Calculated properties

r2SCAN+rVV10 run on PbGe2O6 (P-31m) finished: magnetic moment = 0.00 μB/atom
r2SCAN+rVV10 run on CsAu (P63/mmc) finished: mean atomic volume = 38.7 A^3/atom [measured: CsAu (Pm-3m): volume = 38.60 Å³/atom (293 K, diffraction)]
r2SCAN+rVV10 run on AgAsS2 (Cc) finished: mean atomic volume = 20.8 A^3/atom [measured: AgAsS2 (R-3): volume = 21.44 Å³/atom (diffraction)]
r²SCAN run on TaFe7O12 (#12) (remark: the magnetic order is undecided) finished: maximum magnetic moment on an individual atom = 3.81 μ_B, saturation magnetic polarisation Js = 0.16 T, magnitude of the spin polarization at the Fermi level = 74 %, E(lowest non-FM order) − E(FM) = -248 meV per magnetic atom
derived from AMSET without the carriers' screening of phonons (r2SCAN's bands fitted to HSE06's, with spin-orbit coupling), and from the phonons' Boltzmann equation (r2SCAN+rVV10) run on KCs2Sb (#194), temperature: 300 finished: figure of merit zT at 600 K and optimal hole doping, with κl scaled from its 300 K value = 0.25
r2SCAN, from the Fermi surface run on LiCuSi (P63/mmc) finished: mean plasma energy ħω_p = 6.75 eV
r²SCAN run on NaVO3 (Cc) finished: mean atomic volume = 10.9 A^3/atom [measured: NaVO3 (Pnma): volume = 13.85 Å³/atom (diffraction)]
r2SCAN+rVV10 run on Sc2Si2O7 (P43212) finished: bulk modulus = 186 GPa
G0W0@r2SCAN run on Nb3InS6 (#182), start: r²SCAN finished: G0W0 quasiparticle weight at the Fermi level (r2SCAN starting point) = 0.68, G0W0/r2SCAN relative band narrowing at EF = -2 %, G0W0 occupied bandwidth (r2SCAN starting point) = 1.18 eV
r²SCAN run on ZrNbSe2 (P-6m2) finished: magnetic moment = 0.00 μB/atom
r2SCAN+U run on tetragonal VPrO4 (#141) finished: mean atomic volume = 14.8 A^3/atom
r²SCAN run on rhombohedral NiLaO3 finished: density = 7.23 g cm⁻³, cohesion energy = 5.89 eV atom⁻¹, DOS at EF = 0.12 per eV per atom [measured: density = 7.219 g/cm³ (rhombohedral)]